Computed values

Experimentally, unstrained BN (cubic, F-43m) has an electronic permittivity of 4.5 (300 K). DFT-PBEsol predicts that cubic boron nitride (-2.4% [110] uniaxial strain) has a mean electronic dielectric constant ε∞ of 4.623. r2SCAN+D3(BJ) gives Sc2F3Br3 (R3, #146) a mean electronic dielectric constant ε∞ of 3.104, a static refractive index n(0) averaged over directions of 1.762 and a linear birefringence (e-ray index minus o-ray index) of -0.260. DFT-PBE gives MgHgF4 (Cmmm) (-1.6% biaxial strain in the (100) plane) a mean electronic dielectric constant ε∞ of 2.628. DFT-PBEsol gives AlGaPAs (P3m1, #156) (remark: doubtful) a mean electronic dielectric constant ε∞ of 10.45 and a static refractive index n(0) averaged over directions of 3.233. Measurements on RbBr (Fm-3m) find an electronic permittivity of 2.3 (square of refractive index) and a refractive index of 1.525 (at 10000 nm). DFT-PBE gives rocksalt rubidium bromide (Fm-3m, #225) a mean electronic dielectric constant ε∞ of 2.458, a static refractive index n(0) averaged over directions of 1.568 and a linear birefringence (e-ray index minus o-ray index) of 0.000. DFT-PBE predicts that ordered Sc0.5Al0.5N (P-6m2, #187) has a mean electronic dielectric constant ε∞ of 6.115. Experimentally, unstrained GaN (zinc blende, F-43m) has an electronic permittivity of 5.35 (single crystal, 300 K). DFT-r2SCAN predicts that zincblende gallium mononitride (F-43m, #216) ((001) in-plane biaxial strain of +2.4%) has a mean electronic dielectric constant ε∞ of 5.624. When In2O3 (Ia-3) is measured, the electronic permittivity is 4.5 and the refractive index is 1.9985 (minimum-deviation prism). DFT-PBEsol predicts that diindium trioxide (In2O3) (R3m, #160) (remark: doubtful) has a mean electronic dielectric constant ε∞ of 5.416 and a static refractive index n(0) averaged over directions of 2.327. DFT-PBEsol gives HgRb4P2 (R-3m, #166) (at the lattice parameters of K4HgP2) (remark: doubtful) a mean electronic dielectric constant ε∞ of 5.169 and a static refractive index n(0) averaged over directions of 2.273. DFT-PBE gives SnRbCsBr6 (F-43m, #216) a mean electronic dielectric constant ε∞ of 3.275, a static refractive index n(0) averaged over directions of 1.810 and a linear birefringence (e-ray index minus o-ray index) of 0.000. In the lab, unstrained ZnTe (cubic (-43m), F-43m) shows a refractive index of 2.91 (at 700 nm). In the lab, unstrained ZnTe (sphalerite, F-43m) shows an electronic permittivity of 7.28. DFT-PBE predicts that ZnTe (F-43m) (+2% biaxial strain in the (001) plane, other dimensions held) (remark: doubtful) has a mean electronic dielectric constant ε∞ of 9.435 and a static refractive index n(0) averaged over directions of 3.072. When Si2N2O (Cmc21) is measured, the refractive index is 1.74 (sinoite, at 589 nm, least principal value). PBE+D3(BJ) predicts that sinoite (disilicon dinitride oxide) has a mean electronic dielectric constant ε∞ of 3.358 and a static refractive index n(0) averaged over directions of 1.832.